First-principles data

HSEsol gives RhPtSi in No. 216 (remark: without LO-TO splitting) a highest zone-center phonon frequency of 368 cm-1. DFT (r2SCAN) predicts that Pd2Co3La in No. 65 (-1% strain applied along the [010] axis) (remark: without LO-TO splitting) has a highest zone-center phonon frequency of 286 cm-1. DFT (PBEsol) gives AlTaHf in No. 46 (remark: without LO-TO splitting) a highest zone-center phonon frequency of 449 cm-1. DFT (PBEsol) gives Co3Fe5 in No. 155 (remark: without LO-TO splitting) a highest zone-center phonon frequency of 361 cm-1. hybrid DFT (HSE06) predicts that Y2AsBi in No. 129 (remark: without LO-TO splitting) has a highest zone-center phonon frequency of 255 cm-1. AM05 gives InAgSc2 in No. 225 (remark: without LO-TO splitting) a highest zone-center phonon frequency of 201 cm-1. DFT (PBEsol) predicts that BiScCa2O6 in No. 148 (remark: without LO-TO splitting) has a highest zone-center phonon frequency of 671 cm-1. DFT (PBEsol) gives Co2PtSi2 in No. 127 (remark: without LO-TO splitting) a highest zone-center phonon frequency of 422 cm-1. r²SCAN+D3(BJ) gives SiSSe in C2/m (-3% biaxial strain in the (001) plane) (remark: without LO-TO splitting) a highest zone-center phonon frequency of 592 cm-1. DFT (r2SCAN) gives Al3Lu4N7 in No. 160 (remark: without LO-TO splitting) a highest zone-center phonon frequency of 717 cm-1. hybrid DFT (HSE06) gives ordered ZnS0.8Se0.2 in No. 160 (remark: without LO-TO splitting) a highest zone-center phonon frequency of 338 cm-1. r²SCAN+D3(BJ) predicts that GaBrI2 in No. 8 (using the AlBrI2 cell parameters) (remark: without LO-TO splitting) has a highest zone-center phonon frequency of 299 cm-1. DFT (r2SCAN) gives Si2N2O in Cmc21 (remark: without LO-TO splitting) a highest zone-center phonon frequency of 1086 cm-1. r²SCAN+D4 predicts that K2HOCl in No. 11 (+2% strain applied along the [001] axis) (remark: without LO-TO splitting) has a highest zone-center phonon frequency of 3770 cm-1. DFT (PBEsol) predicts that ZnHg2PbTe4 in No. 160 (remark: without LO-TO splitting) has a highest zone-center phonon frequency of 168 cm-1. hybrid DFT (HSE06) gives NiV3Hf2 in No. 166 (remark: without LO-TO splitting) a highest zone-center phonon frequency of 297 cm-1. SG4 gives CaPbF6 (calcium hexafluoroplumbate(IV)) in No. 225 (pressure: 4 GPa) (remark: without LO-TO splitting) a highest zone-center phonon frequency of 611 cm-1. DFT (PBEsol) predicts that Pd2MgCa2 in No. 71 (remark: without LO-TO splitting) has a highest zone-center phonon frequency of 289 cm-1. PET-OMAD-S (machine-learned potential) gives PdMoTi2 in No. 225 (remark: without LO-TO splitting) a highest zone-center phonon frequency of 241 cm-1. MACE-MPA-0 (machine-learned potential) predicts that SnCu2Au2Sb in No. 107 (biaxial ε_∥ = -1%, (001) plane) (remark: without LO-TO splitting) has a highest zone-center phonon frequency of 154 cm-1. r²SCAN+D3(BJ) predicts that Sb2Se2Te in R-3m (at 3 GPa) (remark: without LO-TO splitting) has a highest zone-center phonon frequency of 206 cm-1. HISS gives Bi2Mn2Sr in No. 164 (remark: not the ground state; without LO-TO splitting) a highest zone-center phonon frequency of 168 cm-1. DFT (PBEsol) predicts that AlScB2N4 in No. 6 (remark: without LO-TO splitting) has a highest zone-center phonon frequency of 1062 cm-1. PET-OMat-S (machine-learned potential) gives AgPtW in No. 129 (remark: without LO-TO splitting) a highest zone-center phonon frequency of 201 cm-1. DFT (r2SCAN) predicts that ordered Pd4Te0.5S0.5 in No. 81 (biaxial ε_∥ = -2.4%, (001) plane) (remark: without LO-TO splitting) has a highest zone-center phonon frequency of 275 cm-1. PET-OMat-S (machine-learned potential) predicts that Zn2CaCs2Se3S in No. 8 (using the Cs2SrZn2Se3S cell parameters) (remark: without LO-TO splitting) has a highest zone-center phonon frequency of 232 cm-1. DFT (r2SCAN) predicts that C11b PdTi2 (-2.25% strain applied along the [100] axis) (remark: without LO-TO splitting) has a highest zone-center phonon frequency of 319 cm-1. MEAM (force field) gives L12 TiAl3 in Pm-3m (+1% uniaxial strain along [110], other dimensions held) (remark: without LO-TO splitting) a highest zone-center phonon frequency of 369 cm-1. DFT (PBEsol) predicts that Heusler Co2MnSb in Fm-3m (at 1.5 GPa) (remark: without LO-TO splitting) has a highest zone-center phonon frequency of 244 cm-1. HSE06+D3(BJ) gives ZrTe2 (zirconium(IV) telluride) in No. 186 (remark: without LO-TO splitting) a highest zone-center phonon frequency of 244 cm-1. DFT-LDA gives NiAg3 in Pm-3m (remark: without LO-TO splitting) a highest zone-center phonon frequency of 214 cm-1. DFT (PBEsol) gives half-Heusler titanium cobalt antimonide (biaxial ε_∥ = -0.75%, (001) plane) (remark: without LO-TO splitting) a highest zone-center phonon frequency of 271 cm-1. Experimentally, unstrained TiCoSb (half-Heusler, F-43m) has a highest zone-centre phonon of 264 cm⁻¹ (300 K, Raman spectroscopy).